Simulation summary

GGA-PBE predicts that Fe3Mo3ZrGe6 (space group Cmm2, orthorhombic) (remark: not the ground state) has a calculated energy band gap of 0.00 eV.
In experiments on unstrained CuMnSb (F-43m), the ordered moment is 3.4 μB (for Mn, 10 K, time-of-flight neutron powder diffraction refinement). GGA-PBEsol predicts that CuMnSb (space group F-43m, cubic) (lattice fixed to that of MnPtSb) has an elastic constant C12 of 47.11 GPa, an elastic constant C44 of 37.56 GPa, a maximum local spin moment of 3.985 μ_B, a Poisson's ratio (Voigt–Reuss–Hill average) of 0.294, a speed of sound (longitudinal, polycrystalline) of 3.772 km/s and a transverse sound velocity vt of the polycrystalline aggregate of 2.038 km/s.
Experimentally, unstrained CuI (F-43m) has a volume of 27.74 Å³/atom (diffraction). MACE-MPA-0+D3(BJ) (machine-learned potential) predicts that CuI (space group P3m1, trigonal) (+1% isotropic strain within the (0001) plane) has a V/N of 25.7 Å3/atom.
vdW-DF-cx predicts that NiIrSi (space group F-43m, cubic) has a calculated energy band gap of 0.00 eV.
PBE+D3(BJ) predicts that Bi5SbS6 (space group P3m1) has a V/N of 26.3 Å3/atom.
r²SCAN predicts that Al4Bi3GaO12 (space group R3, rhombohedral) has an effective mass of electrons of 0.63 m_e.
optB88-vdW predicts that SiSn (space group R3m, rhombohedral) has a calculated Eg (direct) of 0.280 eV.
MACE-MPA-0 (machine-learned potential) predicts that TaAlBa2O6 (space group Fm-3m, cubic) has a B0 of 160 GPa.
rigid-ion Morse (force field) gives ZnSc2O4 (space group Fd-3m, cubic) a B0 of 168 GPa.
In the lab, Cu (Fm-3m) at ambient pressure shows a volume of 11.60 Å³/atom (diffraction). ADP (force field) predicts that Cu (space group I4/mmm, tetragonal) (9 GPa) has a V/N of 11.1 Å3/atom.
rSCAN gives Pd4Sr2As2SbP (space group P4mm, tetragonal) a calculated energy band gap of 0.00 eV.
mBJ gives LaLu5Al2O12 (space group Cm) (remark: doubtful) a harmonic mean of the directional hole effective masses of 2.622 m_e.
GGA-PBEsol gives HfMg4SiO8 (space group F-43m, cubic) a static dielectric constant κ of 9.4.
GGA-PBEsol predicts that Zr3HfO8 (space group P-4m2, tetragonal) (-1% uniaxial deformation along [110]) has a calculated energy band gap of 4.12 eV.
GGA-PBEsol gives InAu (space group P4/mmm, tetragonal) (initial space group P4/mmm) an elastic constant C13 of 89.32 GPa, an elastic constant C33 of 156.4 GPa, an elastic constant C44 of 22.13 GPa, a Poisson's ratio (Voigt–Reuss–Hill average) of 0.416, a speed of sound (longitudinal, polycrystalline) of 3.156 km/s and a transverse sound velocity vt of the polycrystalline aggregate of 1.194 km/s.
PET-OMAD-S (machine-learned potential) gives IrCu2Al6 (space group P2/m) (at 12 GPa) a V/N of 14.9 Å3/atom.
PET-MAD-S 1.6 (machine-learned potential) predicts that TiHfN (space group Cmmm, orthorhombic) ((001)-plane biaxial strain: +3%, cell clamped out of plane) has an E_strained − E_unstrained of 32.92 meV atom⁻¹ and a ⟨σ∥⟩ (tension positive) of 11.86 GPa.
In experiments on unstrained TiHfO4 (Pbcn), the density is 7.21 g/cm³. GGA-PBEsol predicts that TiHfO4 (space group C2, monoclinic) (+1% isotropic strain within the (001) plane) has an a of 5.542 angstrom, a lattice parameter b of 5.549 angstrom, a lattice constant c of 5.631 angstrom, a density of 6.349 g/cc, an average nearest-neighbor distance ⟨dNN⟩ of 1.928 angstrom and a min. Ti–1NN distance of 1.873 angstrom.
GGA-PBE predicts that Mo2P (space group I41/amd, tetragonal) has a near-Fermi-level density of states (DOS, window half-width ≈ 0.2 eV) of 1.359 states/eV per atom.
WC predicts that TiC (space group P63/mmc, hexagonal) has a near-Fermi-level density of states (DOS, window half-width ≈ 0.2 eV) of 0.122 states/eV per atom.
GGA-PBEsol predicts that ZrFe2BaO6 (space group R3, rhombohedral) has a harmonic mean of the directional hole effective masses of 2.766 m_e and a maximum local spin moment of 3.642 μ_B.
r2SCANh predicts that a two-dimensional (2D) nanosheet of Ti2Se3S3 (remark: doubtful: the step to a band edge, which was taken from another method's bands, may not hold here) has a calculated Eg (direct) of 0.959 eV.
r²SCAN gives CaF2 (space group Pnma, orthorhombic) (-3% uniaxial deformation along [010]) a maximum first-shell Ca–neighbour separation r_max of 2.422 angstrom and a ⟨ε⊥⟩ of 0.788 %.
GGA-PBE gives Pb3Si (space group P-4m2, tetragonal) a formation energy of 0.36 eV atom⁻¹.
LDA predicts that Mo4W (space group I4/m, tetragonal) (+0.5% isotropic strain within the (100) plane) has a calculated energy band gap of 0.00 eV.
LDA gives rutile SnO2 (space group P42/mnm, tetragonal) ((110)-plane biaxial strain: +2%, cell clamped out of plane) an E_strained − E_unstrained of 15.20 meV atom⁻¹ and a ⟨σ∥⟩ (tension positive) of 9.873 GPa.
GGA-PBEsol predicts that Cu5AgPt2 (space group Cmmm, orthorhombic) (+0.75% isotropic strain within the (010) plane) has a V/N of 13.0 Å3/atom.
GGA-PBEsol predicts that AlTi6SiC4 (space group P-6m2, hexagonal) (+3% isotropic strain within the (0001) plane) has a V/N of 12.6 Å3/atom.
revPBE predicts that PtNiGe2 (space group Pmn21) has a near-Fermi-level density of states (DOS, window half-width ≈ 0.2 eV) of 0.301 states/eV per atom.
SevenNet-0 (machine-learned potential) predicts that Ga3InAs3Sb (space group Amm2, orthorhombic) (+3% shear deformation between [010] and [100]) has a softest optical mode frequency at q = 0 (negative if unstable) of 49.41 cm⁻¹.
GGA-PBE gives AlCoZr6Sb (space group P-62c, hexagonal) a calculated energy band gap of 0.00 eV.
PET-OMAD-S (machine-learned potential) predicts that In2Ga3AlAs6 (space group P1) (+1.2% biaxial strain in the (001) plane) has a V/N of 24.9 Å3/atom.